Computed values

NiCr₃ [Pm-3n, cubic], (001) in-plane biaxial strain of -1% | r²SCAN | volume 10.9 Å³/atom
Al₂InN₃ [Amm2, orthorhombic] | GGA-PBEsol | volume 11.6 Å³/atom
Ni₄CoFe [P2₁/m, monoclinic] | GGA-PBEsol | volume 10.5 Å³/atom
Ga2AlB2N5 [R3m], at 9 GPa | LAK | volume 8.9 Å³/atom
B2 GaCo | r²SCAN | volume 11.5 Å³/atom [lab value: volume = 11.98 Å³/atom (diffraction)]
C₁₄H₈Se₂ [P2₁/c, monoclinic], at 6 GPa | rVV10 | volume 9.2 Å³/atom [lab value: C14H8Se2 (P21/c) at ambient pressure: volume = 12.07 Å³/atom (298 K, diffraction)]
FePTe [P2₁/c, monoclinic] | GGA-PBEsol | volume 16.1 Å³/atom
HfPt2 [I4/mmm] | WC | volume 16.9 Å³/atom
PdBaSiGe₂ [I4mm, tetragonal], (001) in-plane biaxial strain of +1.5% | PET-OMAD-S (machine-learned potential) | volume 20.8 Å³/atom
Al5Ga3N6Sb2 [Cm] | PET-OMAD-S (machine-learned potential) | volume 14.2 Å³/atom
Nb₃Si₅C₈ [P3m1, trigonal] | GGA-PBEsol | volume 11.7 Å³/atom
Al₃Ga₄P₆As [R3m, rhombohedral], (10-10) in-plane biaxial strain of -0.5% | PET-OMAD-S (machine-learned potential) | volume 20.5 Å³/atom
ZrFeF₆ [P4/mmm, tetragonal], P4/mmm atomic arrangement with 67% mixed pairs | GGA-PBEsol | volume 16.7 Å³/atom
Ni₂La₂O₅ [Pbam, orthorhombic] | MACE-MPA-0 (machine-learned potential) | volume 13.0 Å³/atom
PbGaAlBr₆ [R3, rhombohedral], uniaxial [11-20] strain of +1% | SevenNet-0+D3(BJ) (machine-learned potential) | volume 32.9 Å³/atom
Al₄CdAs₂P₂S [Pm, monoclinic], (001) in-plane biaxial strain of -0.75% | HSE | volume 22.0 Å³/atom